Cl6Na2Ti (space group Fm-3m) by DFT-PBE -> lowest ω_opt(Γ) (< 0 if imaginary) -81.84 cm⁻¹, average high-frequency dielectric constant 3.510, static refractive index n(0) averaged over directions 1.873, ne − no 0.000
Ag2AuSn (space group Ama2) by SevenNet-l3i5 (machine-learned potential) -> lowest ω_opt(Γ) (< 0 if imaginary) 21.18 cm⁻¹
Ag2Se (space group I4/mmm), under biaxial strain of -1% in the (001) plane by PET-OMat-S (machine-learned potential) -> lowest ω_opt(Γ) (< 0 if imaginary) 48.66 cm⁻¹
Ca2HfO6Sn (space group P4/mmm) by DFT-PBEsol -> lowest ω_opt(Γ) (< 0 if imaginary) -145.6 cm⁻¹, average high-frequency dielectric constant 4.289
AlCaLiP2 (space group Pmmm) by DFT-PBE -> lowest ω_opt(Γ) (< 0 if imaginary) 95.29 cm⁻¹
CoRu7 (space group Im-3m) by GFN1-xTB (tight binding) -> lowest ω_opt(Γ) (< 0 if imaginary) -259.7 cm⁻¹
Ru3O8 (space group Cmmm) by MACE-MPA-0 (machine-learned potential) -> lowest ω_opt(Γ) (< 0 if imaginary) 77.29 cm⁻¹
Nb2S3Se (space group P3m1) by PBE+D3(BJ) -> lowest ω_opt(Γ) (< 0 if imaginary) 20.72 cm⁻¹
AgCu2Sb (space group F-43m) by PET-MAD-S 1.6 (machine-learned potential) -> lowest ω_opt(Γ) (< 0 if imaginary) 44.45 cm⁻¹
Mg3Cd4HgTe8 (space group Pm) by MACE-MPA-0 (machine-learned potential) -> lowest ω_opt(Γ) (< 0 if imaginary) 22.29 cm⁻¹
Cd3CuO4 (space group C2/m) by MACE-MPA-0 (machine-learned potential) -> lowest ω_opt(Γ) (< 0 if imaginary) -125.0 cm⁻¹
HgPbSe2, 2D slab, under an in-plane biaxial strain of +0.75% by PET-MAD-S 1.6 (machine-learned potential) -> lowest ω_opt(Γ) (< 0 if imaginary) 11.79 cm⁻¹
CsH2PO4 (space group P21), -2.4% biaxial strain in the (001) plane by DFT-r2SCAN -> lowest ω_opt(Γ) (< 0 if imaginary) 44.29 cm⁻¹, average high-frequency dielectric constant 2.354, static refractive index n(0) averaged over directions 1.534; vs experiment: unstrained CsH2PO4 (P21/m): refractive index = 1.508 (at 589 nm, least principal value, optical microscopy)
AgBiCuPd (space group F-43m) by WC -> lowest ω_opt(Γ) (< 0 if imaginary) 93.00 cm⁻¹
CaO6SnTi2 (space group P4/mmm), lattice parameters set to PbTi2SnO6 values by DFT-PBEsol -> lowest ω_opt(Γ) (< 0 if imaginary) -182.8 cm⁻¹
Na3As-type Na3Sb, under biaxial strain of +1.6% in the (0001) plane by RPBE -> lowest ω_opt(Γ) (< 0 if imaginary) 37.58 cm⁻¹
chalcopyrite MgN2Si (space group I-42d), under biaxial strain of +1.5% in the (001) plane by DFT-PBE -> lowest ω_opt(Γ) (< 0 if imaginary) 273.8 cm⁻¹, average high-frequency dielectric constant 4.481
AlGaInP3 (space group P3m1) by GFN1-xTB (tight binding) -> lowest ω_opt(Γ) (< 0 if imaginary) 50.04 cm⁻¹
α-BiB3O6 (space group C2), -0.8% uniaxial strain along [001] by DFT-PBEsol -> lowest ω_opt(Γ) (< 0 if imaginary) 128.7 cm⁻¹, average high-frequency dielectric constant 3.513, static refractive index n(0) averaged over directions 1.874; vs experiment: unstrained BiB3O6 (C2): refractive index = 1.917 (single crystal, at 1064 nm, greatest principal value, 298 K); unstrained BiB3O6 (monoclinic, C2): electronic permittivity = 2.9 (single crystal, along b, 300 K, polarized IR reflectivity)
BaNaZn2Ge2 (space group P-6m2) by MACE-MPA-0 (machine-learned potential) (remark: doubtful: it relaxed to a cell whose proportions differ from the given one's by over 8%) -> lowest ω_opt(Γ) (< 0 if imaginary) 66.24 cm⁻¹
AgGaO2 (space group R-3m), lattice parameters set to AgInO2 values by PET-OMat-S+D3(BJ) (machine-learned potential) -> lowest ω_opt(Γ) (< 0 if imaginary) 71.36 cm⁻¹
Ba2LaO6Ta (space group R-3), under biaxial strain of +1.5% in the (0001) plane by PET-OMAD-S (machine-learned potential) -> lowest ω_opt(Γ) (< 0 if imaginary) 89.46 cm⁻¹
O8Ti3Zr (space group Cmmm), sheared by +1.5% between the [100] and [010] axes by rigid-ion Morse (force field) -> lowest ω_opt(Γ) (< 0 if imaginary) 200.6 cm⁻¹
GeO4Sn (space group Cmmm) by PET-OMat-S (machine-learned potential) -> lowest ω_opt(Γ) (< 0 if imaginary) 89.57 cm⁻¹